C12H22N4O10 (P-1): calculated and measured properties

Volume: calculated: r2SCAN+rVV10 8.38 Å³/atom | expt.: 8.86 Å³/atom (200 K, diffraction)